Formula	Space group	System	experiment	Theory	Remark	Result
AuZnSCl	Pmc2<sub>1</sub>, orthorhombic	-	-	HSEsol	without LO-TO splitting	highest optical phonon frequency at Γ 396 1/cm
AgGeSbS<sub>3</sub>(111) slab	P2<sub>1</sub>/c, monoclinic	-	-	DFT (r2SCAN)	-	γ<sub>surf</sub> 0.16 J m-2
intermetallic CoNi	I4<sub>1</sub>/amd, tetragonal	-	CoNi (alloy, Fm-3m): ordered moment 1.8 μB (for Co, neutron diffuse scattering), saturation moment per atom 1.235 μB (magnetic induction)	DFT (r2SCAN)	-	site magnetic moment (max.) 1.99 Bohr magnetons; μ<sub>0M</sub> 1.40 T; Fermi-level spin polarization magnitude 65 %; energy advantage of parallel spin alignment over the best alternative arrangement 142 meV per magnetic atom
intermetallic Ho<sub>2</sub>Mg<sub>3</sub>Ga<sub>6</sub>Al<sub>9</sub>	R-3m, rhombohedral	-	-	DFT (r2SCAN)	-	calculated density 4.92 g/cm3; energy above the convex hull of competing phases 66 meV per atom; D(E<sub>F</sub>) 0.34 per eV per atom
indium titanium oxide In<sub>2</sub>Ti<sub>5</sub>O<sub>12</sub>	C2/m, monoclinic	-	-	revTPSS	-	magnetic moment 0.00 μB per atom
calcium cadmium silicide CaCdSi	F-43m, cubic	-	-	r2SCAN+rVV10	-	volume 24.4 Å³ per atom
Sb<sub>3</sub>Te<sub>2</sub>	R-3m, rhombohedral	-	-	r2SCAN+rVV10	-	electric field gradient V<sub>zz</sub> at the Sb site 4.99 10²¹ V/m²; Sb quadrupolar asymmetry parameter η<sub>Q</sub> 0.00; max ν<sub>NQR</sub>(¹²¹Sb) 19.7 MHz
CsZr2Ti3NbO13	P-1	-	-	r2SCANh, of the electrons alone, at long wavelengths	-	optical refractive index 1.814; birefringence δ 0.410
Al<sub>3</sub>MgCu<sub>12</sub>S<sub>15</sub>Cl	R3m, rhombohedral	-	-	DFT (r2SCAN)	-	modulus of rigidity (G) 22 GPa; Young's modulus of elasticity 61 GPa
iron bismuth oxide Fe<sub>2</sub>BiO	I4<sub>1</sub>/amd, tetragonal	-	-	DFT (r2SCAN)	-	formation energy -0.31 eV/atom
zirconium dodecaboride (ZrB<sub>12</sub>)	Fm-3m, cubic	spin-orbit: if heavy	-	anisotropic Eliashberg theory in r2SCAN	-	superconducting transition temperature from anisotropic Eliashberg theory in r2SCAN, including any correction for spin-orbit coupling 5.2 K
Si2ON2	Pbcn	temperature: 300	-	hybrid DFT (HSE06)	-	lattice thermal conductivity along the most conductive direction at room temperature from the Boltzmann transport equation with HSE06 79.27 W/(m K); average isotopically pure lattice thermal conductivity at room temperature (BTE, HSE06) 70.14 W/(m K); Γ<sub>4ph</sub>/Γ<sub>total</sub> of heat-carrying modes (300 K, BTE, HSE06) 7.0 %; HSE06 BTE mean free path Λ<sub>50</sub> at 50% thermal conductivity accumulation at room temperature 218.8 nm; HSE06 lattice thermal conductivity in the a direction at room temperature from the phonon BTE 53.49 W/(m K); b-axis lattice thermal conductivity at room temperature (HSE06, phonon BTE) 74.02 W/(m K)
magnesium tin telluride MgSn<sub>4</sub>Te<sub>5</sub>	I4/m, tetragonal	temperature: 300	-	PET-OMAD, anharmonic (SCPH), static frequency at 300 K, on a structure that the potential relaxed and DFT didn't	-	static frequency of the lowest Γ-point optical phonon at room temperature from SCPH with a machine-learned potential 38 1/cm
tetragonal perovskite TiSnO3	P4mm	-	-	DFT (r2SCAN)	-	highest piezoelectric coupling k² for thickness-longitudinal vibration 34.6 %; maximum longitudinal piezoelectric strain coefficient 73.7 pC/N; highest longitudinal piezoelectric stress constant 4.39 C/m2; maximum e<sub>31</sub>,f 3.77 C/m2; largest g<sub>33</sub> over all crystal orientations 186.1 mV m/N; max. harvester FoM e<sub>31</sub>,f²/ε 28.9 GPa
L12 PtNi<sub>3</sub>(211) slab	-	-	-	DFT (r2SCAN)	-	γ<sub>surf</sub> 2.23 J m-2
silver scandium indium telluride Ag<sub>2</sub>ScInTe<sub>4</sub>	I-42m, tetragonal	-	-	r2SCAN+rVV10	-	calculated density 5.51 g/cm3; energy above the convex hull of competing phases 107 meV per atom; cohesion energy 3.42 eV/atom